DFT results

## tetragonal SiTeZr (P4/nmm)
r2SCAN+rVV10 results
volume: 22 A^3/atom
experiment: volume 21.66 Å³/atom (295 K, diffraction)

## orthorhombic GaNTa₃ (Cmcm)
r2SCAN results
volume: 14 A^3/atom

## trigonal AgF₃Li₂ (P3̄m1)
r2SCAN+rVV10 results
volume: 10 A^3/atom

## orthorhombic Cu₂F₂O (Fddd)
r2SCAN+U results
volume: 15 A^3/atom